Computed values

[LAK] MnMo₇S₁₆ in #38: calculated electronic band gap from the Lebeda–Aschebrock–Kümmel (LAK) meta-GGA = 0.00 eV
[r2SCANh] CuPtAsS₂ in #36: V/N = 17.4 Å3/atom; vs experimental value: volume 17.45 Å³/atom (diffraction)
[r2SCAN+rVV10, without spin-orbit coupling, averaged at 300 K, over all directions] MgCN2 in R-3m: direction-averaged hole mass = 1.56 mₑ
[r²SCAN] Ga₃W(NO₂)₄(NO₃)₁₆ in #1 (remark: the magnetic order is undecided): site magnetic moment (max.) = 0.96 μB, magnetisation μ_0M = 0.01 T, E(lowest non-FM order) − E(FM) = 0.0 meV per magnetic atom
[r2SCAN+rVV10] Zr₃Te₂S₄ in #164: D_calc = 4.81 g/cc, energy above the lowest-energy combination of other phases = 29 meV atom⁻¹, cohesive energy E_c = 5.44 eV/atom, DOS(E_F) = 0.20 per eV per atom
[RPBE] CaPtGe(101) slab in #62 (remark: on (101), next to Ca and Ge): dissociation barrier of adsorbed O₂ (RPBE) = 0.03 eV, RPBE energy of O₂ fragments coadsorbed on neighboring sites = -5.30 eV
[r²SCAN] LuBiO3 in R3c: shear modulus μ = 31 GPa, E-modulus = 79 GPa
[r²SCAN] Zr₉O₂N₄ in #165: formation energy = -1.83 eV/atom
[r2SCAN+rVV10] Ta3Pd3Te14 in P21/m: formation energy = -0.37 eV/atom
[r²SCAN] spinel MgFe₂O₄(100) slab: γ_surf = 1.06 J m⁻²
[HSE06+MBD-FI (on r2SCAN+rVV10's structures)] InGeTe₃ in #162, scheme: MBD-FI, parts: layers: exfoliation energy E_exf from HSE06 with the MBD-FI dispersion correction = 14.3 meV/Å^2
[RPBE] InGaBi2 in I-42d (remark: relaxed again to a volume 11% larger than its try's): O adsorption energy (RPBE) = 0.69 eV, ΔE_CO* (RPBE) = -0.09 eV, RPBE adsorption energy of O relative to that of CO = 0.78 eV
[r²SCAN] PtSbTe(100) slab in #198: γ_surf = 0.39 J m⁻²
[r²SCAN] Mn₂Ir in #65: net spin moment = 0.00 μB/atom
[r2SCAN+U] CaCo₄O₈ in #12: V/N = 11.5 Å3/atom
[HSE] BaLa₂ZnS₅ in #140: calculated electronic band gap = 2.33 eV